Simulation summary

With r²SCAN, we obtain for Au<sub>2</sub>ZnSiS<sub>4</sub> (space group Pmn2<sub>1</sub>, #31) a volume of 21.2 Å^3/atom.
Calculations on Cs<sub>3</sub>Au<sub>2</sub>I (space group P4/mmm, #123) with vdW-DF3-opt1 yield a volume of 39.2 Å^3/atom.
With PBEsol, we obtain for Pb<sub>3</sub>MgSe<sub>2</sub>Te<sub>2</sub> (space group R3m, #160) a volume of 28.9 Å^3/atom.
With r²SCAN, we obtain for PtAgCu<sub>2</sub> (space group Cmmm, #65) a volume of 13.8 Å^3/atom.
With r²SCAN, we obtain for CuBiOTe (space group P4/nmm) (+0.75% uniaxial strain along [100]) a volume of 19.6 Å^3/atom.
With LDA, we obtain for CsScS<sub>2</sub> (space group P6<sub>3</sub>/mmc, #194) (under an applied pressure of 3 GPa) a volume of 22.9 Å^3/atom.
With r²SCAN, we obtain for Ba<sub>3</sub>Sc<sub>4</sub>O<sub>9</sub> (space group R-3, #148) a volume of 14.4 Å^3/atom.
With r²SCAN, we obtain for FrRuF<sub>6</sub> (space group R-3, #148) a volume of 18.5 Å^3/atom.
With PET-OMat-S (machine-learned potential), we obtain for RhCu<sub>2</sub>Al (space group F-43m, #216) a volume of 12.9 Å^3/atom.
With HSE06, we obtain for CoNi<sub>2</sub>Zn<sub>3</sub> (space group P4/mmm, #123) a volume of 11.7 Å^3/atom.
With PBEsol, we obtain for TaMo<sub>5</sub>Pt<sub>2</sub> (space group P-4m2, #115) a volume of 15.5 Å^3/atom.
With PET-OMAD-S (machine-learned potential), we obtain for Cd<sub>3</sub>S<sub>2</sub>Te (space group P6<sub>3</sub>mc, #186) a volume of 27.6 Å^3/atom.
Calculations on Al3As2N (space group Cmc21) with PET-OMat-S+D3(BJ) (machine-learned potential) yield a volume of 17.5 Å^3/atom.
With r²SCAN, we obtain for LaZnIn<sub>2</sub> (space group C2/m, #12) a volume of 25.3 Å^3/atom.
With WC, we obtain for NbCu2 (space group Immm) a volume of 13.6 Å^3/atom.
With PBEsol, we obtain for RuCuBi<sub>2</sub>O<sub>6</sub> (space group R3, #146) (remark: not the ground state) a volume of 13.1 Å^3/atom.
Calculations on NbVPd<sub>8</sub> (space group Cmmm, #65) with HSE06 yield a volume of 14.9 Å^3/atom.
With revTPSS, we obtain for LaZnGe (space group P4/nmm, #129) a volume of 22.9 Å^3/atom.
With PBEsol, we obtain for Rb<sub>4</sub>PI (space group R-3m, #166) a volume of 48.6 Å^3/atom.
Calculations on KZrSbO<sub>5</sub> (space group C2/c, #15) with optPBE-vdW yield a volume of 16.3 Å^3/atom.
With rigid-ion Morse (force field), we obtain for dimagnesium titanate (Mg<sub>2</sub>TiO<sub>4</sub>) (space group P-3m1, #164) a volume of 11.8 Å^3/atom.
In experiments on unstrained KTaO3 (Pm-3m), the volume is 12.69 Å³/atom (298 K, diffraction). With r²SCAN, we obtain for cubic potassium metatantalate ((110) in-plane biaxial strain of +0.75%) a volume of 12.9 Å^3/atom.
Calculations on NiZnTe (space group P4/nmm, #129) with r²SCAN yield a volume of 17.4 Å^3/atom.
With SG4, we obtain for SrZn<sub>2</sub>N<sub>2</sub> (space group P-3m1, #164) a volume of 13.2 Å^3/atom.